First-principles data

crystal & space group & system & lab value & method & remark & result \\
\hline
PbGeO$_2$ & Cm, monoclinic & at p = 4 GPa & - & rev-vdW-DF2 & - & lattice constant a 4.846 Å; lattice constant b 4.747 Å; lattice parameter c 10.97 Å; mass density 8.214 g cm⁻³; ⟨d$_{NN}$⟩ 2.008 Å; minimum first-shell distance around Ge 1.912 Å \\
MgBe$_3$O$_4$ & P3m1, trigonal & - & - & r2SCAN & - & elastic stiffness coefficient c$_{33}$ 429.2 GPa; elastic stiffness coefficient c$_{44}$ 50.59 GPa \\
NiCu$_2$ & Fm-3m, cubic & - & - & PBE & - & formation energy 0.43 eV per atom \\
Y$_2$ScGaO$_6$ & R3, rhombohedral & - & - & PBEsol & - & formation energy -3.15 eV per atom \\
B$_2$AsSb & P3m1, trigonal & biaxial ε$_∥$ = -2.4%, (0001) plane & - & PBE & without LO-TO splitting & top zone-centre optical mode 673 1/cm \\
WSSe & - & sheet, +1% biaxial strain in its plane & - & PBE & doubtful & VBM depth below vacuum 5.71 eV \\
Ta$_3$WC$_2$ & P-3m1, trigonal & ordered, space group P-3m1, 12% unlike pairs & - & r2SCAN & - & mass density 15.41 g cm⁻³; ⟨d$_{NN}$⟩ 2.175 Å; lattice constant a 3.100 Å; lattice parameter c 19.44 Å \\
CaY$_2$CrO$_6$ & R-3, rhombohedral & at p = 12 GPa & - & LDA & - & magnetization M 0.20 μB/atom \\
Sn2GeSeTe2 & P3m1 & +4.5% shear strain between [1-100] and [0001] & - & PBE & - & E$_{strain}$ 4.279 meV/atom; τ 1.028 GPa \\
Na$_2$CaH$_2$Cl$_2$ & P4/mmm, tetragonal & - & - & HSE06 & - & calculated direct band gap 3.846 eV \\
Si2GeO6 & C222 & - & - & HSE06@PBE & - & calculated direct band gap 6.452 eV \\
matlockite-type SrFCl & P4/nmm & - & volume 19.74 Å³/atom (diffraction) & PBEsol & - & volume 19.2 Å3/atom \\